First-principles data

[r2SCAN] tetragonal CaMnRhP₂ (I-4m2): average DOS within approximately ±0.2 eV of the Fermi level = 0.369 states/eV per atom
[AM05] hexagonal Fe₃Sn (P6₃/mmc), under uniaxial strain of +0.5% in the [1-100] direction: average DOS within approximately ±0.2 eV of the Fermi level = 0.682 states/eV per atom, spin polarization around the Fermi energy = -9.97 %, maximum local spin moment = 2.217 μB; vs observed: unstrained Fe3Sn (P63/mmc): ordered moment = 2.2 μB (for Fe, saturation magnetisation)
[optB86b-vdW] RhCo6Pd (P-6m2): average DOS within approximately ±0.2 eV of the Fermi level = 0.724 states/eV per atom, spin polarization around the Fermi energy = -51.37 %, maximum local spin moment = 1.736 μB
[optB88-vdW] orthorhombic Pt₆Cu₂Zn (Fmmm): average DOS within approximately ±0.2 eV of the Fermi level = 0.932 states/eV per atom
[HSE12s] orthorhombic Cd₇Cu (Fmmm), in the Ag₇Cu lattice: average DOS within approximately ±0.2 eV of the Fermi level = 0.276 states/eV per atom
[PBEsol] orthorhombic NbCuAl (Imma), in the ZrCuAl lattice (remark: doubtful: two programs disagree under PBEsol): average DOS within approximately ±0.2 eV of the Fermi level = 0.594 states/eV per atom
[HSE06] Hf5Bi4 (I4/m), -0.8% biaxial strain in the (001) plane: average DOS within approximately ±0.2 eV of the Fermi level = 0.765 states/eV per atom, strain energy Es = 1.371 meV atom⁻¹, average in-plane stress (σxx + σyy)/2 (tensile > 0) = -0.934 GPa
[PBEsol] Sc3As2Se (P-3m1): average DOS within approximately ±0.2 eV of the Fermi level = 0.285 states/eV per atom
[PBEsol] tetragonal HfMn₂Zn₃ (P4/mmm), in the HfTi₂Zn₃ lattice: average DOS within approximately ±0.2 eV of the Fermi level = 0.642 states/eV per atom, spin polarization around the Fermi energy = -18.27 %, arithmetic mean of the Voigt and Reuss shear moduli = 37.30 GPa, polycrystalline Young's modulus (Hill) = 96.11 GPa, elastic stiffness constant C11 = 87.58 GPa, elastic stiffness constant C12 = 69.61 GPa
[r2SCAN+rVV10] tetragonal Mo₂RhNi (P4/mmm): average DOS within approximately ±0.2 eV of the Fermi level = 0.839 states/eV per atom, average Fermi velocity = 4.078 10⁵ m/s
[HSEsol] Y2ZrP3 (P-3m1): average DOS within approximately ±0.2 eV of the Fermi level = 0.222 states/eV per atom
[HSE06] orthorhombic TaPd₂ (Immm): average DOS within approximately ±0.2 eV of the Fermi level = 0.455 states/eV per atom, average Fermi velocity = 6.085 10⁵ m/s